Calculated properties

Compound & Symmetry & System & Method & Remark & Result & expt. \\
\hline
Cu$_3$Co$_4$ & P3m1 & - & PBEsol & - & density of states N(E) averaged over approximately E$_F$ ± 0.4 eV 0.801 states/eV per atom; spin polarization P close to the Fermi level -49.15 %; maximum atom-resolved spin moment 1.643 μB & - \\
Sb4NBr & P3m1 & - & LDA & - & density of states N(E) averaged over approximately E$_F$ ± 0.4 eV 0.369 states/eV per atom & - \\
V$_3$Al$_3$N$_8$ & P$\bar{6}$ & +1.6% strain applied along the [1$\bar{1}$00] axis & PBE & doubtful & density of states N(E) averaged over approximately E$_F$ ± 0.4 eV 0.164 states/eV per atom & - \\
YC$_6$ & P6$_3$/mmc & - & PBEsol & doubtful & density of states N(E) averaged over approximately E$_F$ ± 0.4 eV 0.217 states/eV per atom & - \\
Zn$_3$PSb & Cmme & external pressure of 16 GPa & PBEsol & - & density of states N(E) averaged over approximately E$_F$ ± 0.4 eV 0.218 states/eV per atom & - \\
Mo$_4$W$_4$Nb$_3$Ta & Cm & +3% [100] uniaxial strain, lateral dimensions fixed & PBE & doubtful: the k-mesh, or the interpolation on it, may be too coarse & density of states N(E) averaged over approximately E$_F$ ± 0.4 eV 0.593 states/eV per atom & - \\
Ta$_3$MnLi$_2$O$_8$ & R3m & - & PBE & - & density of states N(E) averaged over approximately E$_F$ ± 0.4 eV 0.287 states/eV per atom; spin polarization P close to the Fermi level 6.34 %; maximum atom-resolved spin moment 3.924 μB & - \\
Pt$_4$Se$_5$Te$_3$ & P3m1 & +3% [1$\bar{1}$00] uniaxial strain, lateral dimensions fixed & PBE+D3(BJ) & - & density of states N(E) averaged over approximately E$_F$ ± 0.4 eV 0.332 states/eV per atom; energy relative to the unstrained structure 10.06 meV/atom; uniaxial stress (tension positive) 4.977 GPa & - \\
Al$_{10}$CoTa & R$\bar{3}$ & ε$_{biax}$ = -0.8% in the (0001) plane & PBEsol & - & density of states N(E) averaged over approximately E$_F$ ± 0.4 eV 0.352 states/eV per atom; energy relative to the unstrained structure 1.310 meV/atom; avg. in-plane stress (+ = tension) -1.774 GPa & - \\
C14 Co$_2$Ta & P6$_3$/mmc & spin-paired calculation & WC & - & density of states N(E) averaged over approximately E$_F$ ± 0.4 eV 1.449 states/eV per atom & - \\
Zr$_2$WTa$_4$C$_7$ & Cm & in the Ta$_4$WTi$_2$C$_7$ lattice & PBE & - & density of states N(E) averaged over approximately E$_F$ ± 0.4 eV 0.288 states/eV per atom & - \\
YCo3 & R-3m & -2.4% biaxial strain in the (0001) plane & PBEsol & - & density of states N(E) averaged over approximately E$_F$ ± 0.4 eV 1.324 states/eV per atom; spin polarization P close to the Fermi level -49.12 %; maximum atom-resolved spin moment 1.301 μB; avg. in-plane stress (+ = tension) -6.054 GPa & unstrained YCo3 (R-3m): ordered moment 0.55 μB (single crystal, for Co, polarised neutron diffraction) \\
Ta$_2$Si$_4$C$_3$Ge$_3$ & P3m1 & - & LDA & - & density of states N(E) averaged over approximately E$_F$ ± 0.4 eV 0.326 states/eV per atom & - \\
Hf2WMo3N6 & P3m1 & -2.25% biaxial strain in the (0001) plane, other dimensions held & PBEsol & - & density of states N(E) averaged over approximately E$_F$ ± 0.4 eV 0.324 states/eV per atom; energy relative to the unstrained structure 26.63 meV/atom; avg. in-plane stress (+ = tension) -19.06 GPa & - \\
Zr$_2$HfCo$_6$Si$_6$ & C2/m & ε$_{biax}$ = +3% in the (100) plane & PBE & - & density of states N(E) averaged over approximately E$_F$ ± 0.4 eV 0.697 states/eV per atom; energy relative to the unstrained structure 22.80 meV/atom; avg. in-plane stress (+ = tension) 8.213 GPa & - \\
TaW3S8 & Pmm2 & - & r2SCAN+D3(BJ) & - & density of states N(E) averaged over approximately E$_F$ ± 0.4 eV 0.201 states/eV per atom & - \\